{"formula": "Sc-Zn-Ga compound Sc3Zn2Ga", "sg": "P-3m1, No. 164", "xc": "HSE", "cell volume per atom [A^3/atom]": 18.8}
{"formula": "cesium tin hydride (CsSnH)", "sg": "Ama2, No. 40", "xc": "r²SCAN+SOC", "cell volume per atom [A^3/atom]": 34.4}
{"formula": "copper niobium oxide (CuNbO3)", "sg": "C2/m, No. 12", "xc": "HSE", "cell volume per atom [A^3/atom]": 14.0, "measured": "volume 13.54 Å³/atom (diffraction)"}
{"formula": "MgSi", "sg": "P21/m", "xc": "r²SCAN+D3(BJ)", "cell volume per atom [A^3/atom]": 18.6}
{"formula": "AgZnPO4", "sg": "I-4, No. 82", "case": "+1.6% (001) biaxial strain", "xc": "SevenNet-0 (machine-learned potential)", "cell volume per atom [A^3/atom]": 14.9, "measured": "unstrained AgZnPO4 (P21/c): volume 14.08 Å³/atom (296 K, diffraction)"}
{"formula": "ordered Cd0.5Zn0.5S", "sg": "P3m1, No. 156", "xc": "PET-MAD-S 1.6 (machine-learned potential)", "cell volume per atom [A^3/atom]": 22.4}
{"formula": "Bi2Sb4O8Te", "sg": "P-1, No. 2", "xc": "BEEF-vdW", "cell volume per atom [A^3/atom]": 22.8}
{"formula": "cobalt aluminum germanide (Co4Al3Ge)", "sg": "Pmmm, No. 47", "xc": "GGA-PBEsol", "cell volume per atom [A^3/atom]": 11.4}
{"formula": "La-In-Al compound LaIn2Al2", "sg": "I4/mmm, No. 139", "xc": "PET-MAD-S 1.6 (machine-learned potential)", "cell volume per atom [A^3/atom]": 23.7}
{"formula": "TaV3CN", "sg": "Imm2", "xc": "PET-OMAD-S (machine-learned potential)", "cell volume per atom [A^3/atom]": 11.5}
{"formula": "RbScTe2", "sg": "P63/mmc", "case": "+0.8% biaxial strain in the (0001) plane", "xc": "MS2", "cell volume per atom [A^3/atom]": 34.5}
{"formula": "strontium palladium hydride (Sr2PdH4)", "sg": "I4/mmm, No. 139", "xc": "DFT-LDA", "cell volume per atom [A^3/atom]": 13.8}
{"formula": "V-Sn compound V2Sn", "sg": "I4/mmm, No. 139", "case": "-2% (100) biaxial strain", "xc": "GAM", "cell volume per atom [A^3/atom]": 15.5}
{"formula": "CuAuSn", "sg": "F-43m", "xc": "DFT-LDA", "cell volume per atom [A^3/atom]": 19.1}
{"formula": "beryllium silver iodide (BeAg2I4)", "sg": "I-42m, No. 121", "xc": "HSE", "cell volume per atom [A^3/atom]": 36.3}
{"formula": "scandium zirconium nitride (Sc2ZrN3)", "sg": "Immm, No. 71", "xc": "rMS-RPBEl", "cell volume per atom [A^3/atom]": 11.8}
{"formula": "Tm-Zn compound TmZn2", "sg": "Imma, No. 74", "xc": "GGA-PBEsol", "cell volume per atom [A^3/atom]": 19.1, "measured": "volume 19.50 Å³/atom (diffraction)"}
{"formula": "In2Ga2As3Sb", "sg": "P3m1", "case": "-0.8% uniaxial strain along [1-100]", "xc": "PET-OMAD-S (machine-learned potential)", "cell volume per atom [A^3/atom]": 26.8}
{"formula": "ZnSn2C3N6", "sg": "C2/m, No. 12", "case": "under 16 GPa pressure", "xc": "HISS+SOC", "cell volume per atom [A^3/atom]": 11.7}
{"formula": "ScPdZnSn", "sg": "F-43m", "xc": "r²SCAN+SOC", "cell volume per atom [A^3/atom]": 17.7}
{"formula": "cesium rubidium tantalum telluride (CsRb2TaTe4)", "sg": "I-42m, No. 121", "xc": "GGA-PBEsol", "cell volume per atom [A^3/atom]": 43.0}
{"formula": "Heusler TiRu2Si", "xc": "GGA-PBEsol", "cell volume per atom [A^3/atom]": 13.1}
{"formula": "Mo-Al compound MoAl5", "sg": "P-62m, No. 189", "xc": "HSE", "cell volume per atom [A^3/atom]": 15.3, "measured": "MoAl5 (R-3c): volume 15.47 Å³/atom (diffraction)"}
{"formula": "strontium aluminum oxide (Sr3Al2O6)", "sg": "I4/mmm, No. 139", "xc": "GGA-PBEsol", "cell volume per atom [A^3/atom]": 12.8}
{"formula": "AgPS3", "sg": "Immm, No. 71", "xc": "DFT-LDA", "remark": "doubtful: it relaxed to a cell whose proportions differ from the given one's by over 8%", "cell volume per atom [A^3/atom]": 21.4, "measured": "AgPS3 (C2/m): volume 21.13 Å³/atom (diffraction)"}
{"formula": "Zn6S4SeTe", "sg": "P3m1, No. 156", "xc": "Stillinger-Weber (force field)", "cell volume per atom [A^3/atom]": 22.0}
{"formula": "MgLaAg2", "sg": "R-3m", "xc": "HSE", "cell volume per atom [A^3/atom]": 24.4}
{"formula": "Rh-In-Sn compound Rh2In2Sn", "sg": "P-3m1, No. 164", "xc": "HSEsol", "cell volume per atom [A^3/atom]": 18.5}
{"formula": "ordered Al2CS0.5Se0.5", "sg": "I-4, No. 82", "xc": "vdW-DF3-opt2", "cell volume per atom [A^3/atom]": 16.0}
{"formula": "calcium iridium cobalt silicide (CaIrCoSi2)", "sg": "I-4m2, No. 119", "xc": "AM05", "cell volume per atom [A^3/atom]": 15.5}
{"formula": "Sc2Pt2Ni2ZnIn", "sg": "P-4m2, No. 115", "xc": "GGA-PBEsol", "cell volume per atom [A^3/atom]": 15.3}
{"formula": "Ca2HFCl2", "sg": "P-4m2, No. 115", "xc": "HSE", "cell volume per atom [A^3/atom]": 17.2}